Calculations on MnCoIr [Imma] with SevenNet-l3i5 (machine-learned potential) (remark: not the ground state) yield a volume of 13.8 Å³ per atom.
Calculations on MnFe [Pm-3m] with GGA-PBE yield a density of states within about 0.2 eV of the Fermi level of 1.189 states/eV per atom, a mean Fermi velocity of 2.969 10⁵ m/s, a spin polarisation near the Fermi level of 50.56 %, a largest spin moment on one atom of 1.642 μB, a Drude plasma energy (mean over directions) of 6.180 eV and a resistivity times mean free path, ρλ (mean over directions) of 5.601 10⁻¹⁶ Ω m².
With GGA-PBE, we obtain for zinc-blende SiGe (+2.4% biaxial strain in (110), no Poisson relaxation) a mean distance to the nearest neighbour of 2.458 Å, a shortest distance from Si to its first shell of neighbours of 2.458 Å and a longest distance from Si to its first shell of neighbours of 2.480 Å.
With LDA, we obtain for RuNiCo2 [P4/mmm] (remark: doubtful: it includes the strain energy of another functional's geometry) a formation energy of 0.17 eV per atom.
Calculations on SiHfCN [P4/mmm] with GGA-PBE yield a volume of 11.3 Å³ per atom.
With GGA-PBEsol, we obtain for Li2MgSn [P6_3/mmc] (remark: without LO-TO splitting) a highest zone-center phonon of 368 cm⁻¹.
Calculations on SbB4As5 [R3m] with SevenNet-l3i5 (machine-learned potential) (remark: without LO-TO splitting) yield a highest zone-center phonon of 610 cm⁻¹.
Calculations on SnWS2Se2 [P-6m2] with PBE+D3(BJ) yield a density of states at the Fermi level of 0.286 states/eV per atom.
With AM05, we obtain for Cs2YAgF6 [Fm-3m] (under biaxial strain of +1.5% in the (110) plane) a calculated smallest direct gap of 3.549 eV.
Calculations on HfSnO4 [Cmmm] (2.5 GPa) with GGA-PBEsol (remark: without LO-TO splitting) yield a highest zone-center phonon of 776 cm⁻¹.
Calculations on CaHg2ZrS4 [Pc] with GGA-PBEsol yield a formation energy of -1.05 eV per atom.
With GGA-PBEsol, we obtain for CsKBrI [P4mm] (under biaxial strain of -1% in the (100) plane) (remark: without LO-TO splitting) a highest zone-center phonon of 96 cm⁻¹.
Calculations on Ba2HgB2O6 [R-3m] with r²SCAN yield an electron effective mass of 0.41 electron masses.
Calculations on TaNbRu6 [P4/mmm] with GGA-PBE yield a density of states within about 0.2 eV of the Fermi level of 1.100 states/eV per atom.
Calculations on rutile VO2 [P42/mnm] with r²SCAN (remark: doubtful: it includes the strain energy of another functional's geometry) yield an energy relative to the I4/m structure of -62.18 meV/atom.
Calculations on Fe3Ga [Fm-3m] (on the lattice of Fe3Si) with GGA-PBEsol yield a density of states within about 0.2 eV of the Fermi level of 0.844 states/eV per atom, a mean Fermi velocity of 2.381 10⁵ m/s, a spin polarisation near the Fermi level of -14.27 % and a largest spin moment on one atom of 2.281 μB. Measurements on unstrained Fe3Ga (Fm-3m) find an ordered moment of 1.7 μB (for Fe).
Calculations on KSrIn3P4 [P-43m] with MACE-MPA-0 (machine-learned potential) yield a bulk modulus of 39 GPa.
Calculations on NbFe6Pb6 [P6/mmm] with GGA-PBEsol yield a formation energy of 0.40 eV per atom.
Calculations on Si2CGe [R3m] with WC yield a density of states within about 0.2 eV of the Fermi level of 0.235 states/eV per atom and a mean Fermi velocity of 8.260 10⁵ m/s.
Calculations on WO3 [P4/nmm] with PET-OMAD-S (machine-learned potential) yield a volume of 13.9 Å³ per atom. Experimentally, it has a volume of 13.83 Å³/atom (diffraction).
With SevenNet-l3i5+D3(BJ) (machine-learned potential), we obtain for K4SbTaO6 [P3] (-1.5% uniaxial strain along [0001]) a volume of 16.8 Å³ per atom.
With GGA-PBEsol, we obtain for Ba2FeTeO6 [P4/mmm] (P4/mmm ordering, 33% unlike pairs) a magnetic moment of 0.40 μB per atom.
With vdW-DF2, we obtain for MoVS3Se [P3m1] a density of states within about 0.2 eV of the Fermi level of 0.180 states/eV per atom, a spin polarisation near the Fermi level of -49.16 % and a largest spin moment on one atom of 0.927 μB.
Calculations on GaAlN2 [P3m1] with PET-OMat-S (machine-learned potential) yield a volume of 11.2 Å³ per atom.